Computed values

| compound | space group | system | theory | remark | result | measured |
|---|---|---|---|---|---|---|
| In$_3$AlP$_4$ (indium aluminum phosphide) | R3m | - | HISS | - | calculated direct band gap 2.351 eV | In3AlP4 (alloy, P63mc): band gap = 2.05 eV (nanostructure, 300 K, cathodoluminescence) |
| ZrMoNi$_2$Ge$_4$ (zirconium molybdenum nickel germanide) | P4mm | - | MACE-MPA-0 (machine-learned potential) | - | single-crystal elastic constant C44 91.38 GPa; Voigt-Reuss-Hill Poisson ratio ν$_{VRH}$ 0.284; speed of sound (longitudinal, polycrystalline) 5.255 km/s; S-wave velocity of the polycrystalline material 2.888 km/s; Debye temperature from elastic constants 383.9 K | - |
| RbSiH$_2$ | C2 | (100)-plane biaxial strain: -1% | MS0 | - | atomic volume 24.4 Å³/atom | - |
| Cd$_3$MgSTe$_3$ | P3m1 | - | DFT-PBEsol | - | hole effective mass (harmonic mean over directions) 0.221 mₑ; Hill-averaged shear modulus G$_H$ 13.01 GPa; Young's modulus (Voigt–Reuss–Hill average) 35.42 GPa; single-crystal elastic constant C11 60.81 GPa; single-crystal elastic constant C12 34.93 GPa | - |
| TaCu2In | Fm-3m | +3% biaxial strain in the (110) plane | PET-OMat-S (machine-learned potential) | - | lowest optical phonon frequency at Γ (imaginary shown as negative) 111.8 1/cm | - |
| AgAlGeSe3S | P1 | - | WC | - | atomic volume 24.0 Å³/atom | - |
| LaYMo$_2$N$_6$ (lanthanum yttrium molybdenum nitride) | Amm2 | (010)-plane biaxial strain: -2.25% | DFT-PBEsol | - | E$_{strained}$ − E$_{unstrained}$ 9.210 meV/atom; direction-averaged in-plane stress σ$_{ip}$ (positive for tension) -4.643 GPa | - |
| InCu$_2$Sn$_4$ intermetallic | R$\bar{3}$m | (11$\bar{2}$0)-plane biaxial strain: -1% | DFT-r2SCAN | - | average DOS within approximately ±0.2 eV of the Fermi level 0.359 states/eV per atom; E$_{strained}$ − E$_{unstrained}$ 1.154 meV/atom; direction-averaged in-plane stress σ$_{ip}$ (positive for tension) -0.816 GPa | - |
| Sr$_4$CaS$_5$ (strontium calcium sulfide) | I4/mmm | - | rSCAN | doubtful | electron band mass 0.42 mₑ | - |
| CuAlSi2O6 | R32 | - | DFT-r2SCAN | - | atomic volume 8.2 Å³/atom | - |
| YScZnAg | P4mm | - | DFT-PBEsol | without LO-TO splitting | highest-frequency Γ mode without LO–TO splitting 196 1/cm | - |
| BiScSb$_2$S$_6$ | R3m | - | rVV10 | - | calculated direct band gap 0.723 eV | - |